{"formula": "strontium hafnium lead oxide Sr2HfPbO6", "sg": "Fm-3m, No. 225", "case": "under 5 GPa pressure", "xc": "GGA-PBEsol", "bulk modulus [GPa]": 174}
{"formula": "La-Mn-Zn compound LaMnZn2", "sg": "P4/mmm, No. 123", "xc": "GGA-PBEsol", "volume [Å³ per atom]": 18.4}
{"formula": "Td-tungsten ditelluride", "case": "(001) plane strained biaxially by -3.6%", "xc": "r2SCAN+D3(BJ)", "lattice constant a [Å]": 3.376, "lattice constant b [Å]": 6.047, "lattice constant c [Å]": 14.65, "density [g/cm³]": 9.751, "mean distance to the nearest neighbour [Å]": 2.723, "shortest distance from Te to its first shell of neighbours [Å]": 2.701, "experimental value": "WTe2 (orthorhombic Td, Pmn21): a = 3.496, b = 6.282, c = 14.073 Å (earlier experimental lattice parameter, on the paper's own axes); unstrained WTe2 (orthorhombic, Pmn21): density 9.51 g/cm³"}
{"formula": "As2 Ga1 In2 Sb1", "sg": "Cm, No. 8", "case": "(100) plane strained biaxially by +1.6%", "xc": "r2SCAN meta-GGA", "energy relative to the unstrained cell [meV/atom]": 4.978, "mean in-plane stress, positive in tension [GPa]": 1.738}
{"formula": "GeSiO4", "sg": "Fmmm", "xc": "r2SCAN meta-GGA", "formation energy [eV per atom]": -2.34}
{"formula": "spinel Sn3N4", "sg": "Fd-3m", "xc": "GGA-PBEsol", "remark": "doubtful", "hole mass (harmonic mean over directions) [m_e]": 0.820}
{"formula": "Ge2 Sb1 Sc1 Te2", "sg": "P4mm, No. 99", "xc": "r2SCAN meta-GGA", "remark": "doubtful: it includes the strain energy of another functional's geometry", "formation energy [eV per atom]": -0.28}
{"formula": "MnCoB8", "sg": "P2/m", "case": "+3% biaxial strain in the (001) plane, other dimensions held", "xc": "GGA-PBE", "remark": "doubtful", "energy relative to the unstrained cell [meV/atom]": 20.84}